{"formula": "ScMnCl5", "sg": "C2/c, #15", "case": "spins parallel", "xc": "PBEsol", "net magnetic moment [μB/atom]": 0.71}
{"formula": "LaCuF4", "sg": "P4/mmm, #123", "xc": "DD-r²SCANH", "calculated band gap [eV]": 4.95}
{"formula": "C17H22B10", "sg": "P-1, #2", "case": "at 1 GPa", "xc": "rVV10", "remark": "doubtful", "mean electron effective mass [m_e]": 3.87}
{"formula": "AgPbBi2Te4", "sg": "P2/m, #10", "case": "at 2 GPa", "xc": "PBEsol", "density of states within about 0.2 eV of the Fermi level [states/eV per atom]": 0.426}
{"formula": "CsZnP", "sg": "P-6m2, #187", "case": "-1.6% uniaxial strain along [1-100]", "xc": "PET-OMAD-S (machine-learned potential)", "energy relative to the unstrained cell [meV/atom]": 1.930, "uniaxial stress, positive in tension [GPa]": -1.447}
{"formula": "AgCuSe", "sg": "P63/mmc", "xc": "PBEsol", "remark": "without LO-TO splitting", "highest zone-center phonon frequency [cm-1]": 186}
{"formula": "ZrPd2O6", "sg": "P-31m, #162", "xc": "MS2", "remark": "doubtful", "mean electron effective mass [m_e]": 0.87}
{"formula": "Cu2Bi2SnO4SeS", "sg": "Cmcm", "xc": "TASK", "density of states within about 0.4 eV of the Fermi level [states/eV per atom]": 0.144}
{"formula": "Mo2NbTe6", "sg": "C2/m, #12", "case": "on the lattice of Mo2VTe6", "xc": "r²SCAN+rVV10", "net magnetic moment [μB/atom]": 0.09}
{"formula": "SrInAlS4", "sg": "P4/nbm", "xc": "PET-OMat-S (machine-learned potential)", "bulk modulus [GPa]": 32}
{"formula": "Li2HgSnS2Te2", "sg": "Ama2, #40", "xc": "PBEsol+D3", "remark": "doubtful: it includes the strain energy of another functional's geometry", "energy relative to the Fmm2 order [meV/atom]": 90.59}
{"formula": "YNi4Cd", "sg": "F-43m", "case": "+1% biaxial strain in the (001) plane, other dimensions held", "xc": "LDA", "density of states within about 0.2 eV of the Fermi level [states/eV per atom]": 0.804}
{"formula": "MoReGaC", "sg": "P-3m1", "xc": "LDA", "remark": "doubtful: it includes the strain energy of another functional's geometry", "formation energy [eV/atom]": 0.07}
{"formula": "Hf3Ga5", "sg": "Pmmm, #47", "xc": "SCAN", "density of states within about 0.2 eV of the Fermi level [states/eV per atom]": 0.445}
{"formula": "CrFe5Cu2", "sg": "I4/mmm, #139", "xc": "PBEsol", "remark": "doubtful", "volume [Å³/atom]": 10.8}
{"formula": "B1 YN", "xc": "LDA", "volume [Å³/atom]": 14.1, "experiment": "volume 14.65 Å³/atom (diffraction)"}
{"formula": "ordered Ge1.5Si1.5N4", "sg": "P-6, #174", "xc": "PET-OMAD-S (machine-learned potential)", "formation energy [eV/atom]": -0.72}
{"formula": "NbZrInAl", "sg": "P4mm", "xc": "r2SCAN", "formation energy [eV/atom]": -0.32}
{"formula": "Nb5MoCo4", "sg": "P4/mmm, #123", "xc": "MACE-MPA-0 (machine-learned potential)", "lowest optical phonon at the zone centre (negative if imaginary) [cm⁻¹]": 45.33}
{"formula": "Ba7In3O2", "sg": "Cmmm, #65", "xc": "SevenNet-l3i5 (machine-learned potential)", "remark": "without LO-TO splitting", "highest zone-center phonon frequency [cm-1]": 161}
{"formula": "Ba2PtAl", "sg": "R3m, #160", "xc": "MACE-MPA-0 (machine-learned potential)", "bulk modulus [GPa]": 17}
{"formula": "C8H20AsLiO4", "sg": "C2/c", "case": "at 12 GPa", "xc": "r²SCAN+D3(BJ)", "remark": "without LO-TO splitting", "highest zone-center phonon frequency [cm-1]": 3231}
{"formula": "TiPt3S3Te4Se", "sg": "Cm, #8", "xc": "LDA", "density of states within about 0.4 eV of the Fermi level [states/eV per atom]": 0.295}
{"formula": "ZrNbCAs", "sg": "P63mc", "xc": "RPA@r²SCAN", "energy relative to the P-3m1 order with 10% unlike pairs [meV/atom]": -2.074}
{"formula": "Cu4CdSn", "sg": "C2/m, #12", "xc": "PET-MAD-S 1.6 (machine-learned potential)", "formation energy [eV/atom]": 0.08}
{"formula": "ordered Cs0.5K0.5CaAs", "sg": "P4mm, #99", "xc": "PBEsol", "elastic constant C13 [GPa]": 15.79, "elastic constant C33 [GPa]": 36.27, "elastic constant C44 [GPa]": 3.70, "median energy of the optical transitions [eV]": 3.646, "Poisson's ratio (Hill average)": 0.324, "longitudinal speed of sound in a polycrystal [km/s]": 3.281}
{"formula": "VMoPt8", "sg": "P4/m", "xc": "PBEsol", "formation energy [eV/atom]": -0.33}
{"formula": "Sc6WO12", "sg": "R-3, #148", "xc": "AK13", "hole mass (harmonic mean over directions) [m_e]": 1.351}
{"formula": "MgCr2TaO6", "sg": "R3, #146", "xc": "r2SCAN", "remark": "doubtful: the run may have ended in a false, metastable or unconverged electronic or spin state", "largest spin moment on one atom [μB]": 2.761}
{"formula": "MgTi2O4", "sg": "Cmcm, #63", "case": "+1.5% biaxial strain in the (001) plane", "xc": "r2SCAN", "density of states within about 0.4 eV of the Fermi level [states/eV per atom]": 0.446, "energy relative to the unstrained cell [meV/atom]": 5.293, "mean in-plane stress, positive in tension [GPa]": 5.950}
{"formula": "MgHfZnCd", "sg": "Amm2, #38", "xc": "r2SCAN", "density [g/cm³]": 8.294, "mean distance to the nearest neighbour [Å]": 2.849}
{"formula": "BaHgBi", "sg": "P63/mmc", "xc": "MACE-MPA-0 (machine-learned potential)", "shear modulus (Hill average) [GPa]": 4.41, "Young's modulus (Hill average) [GPa]": 12.50, "elastic constant C11 [GPa]": 34.43, "elastic constant C12 [GPa]": 32.08, "elastic constant C13 [GPa]": 18.33, "elastic constant C33 [GPa]": 28.97}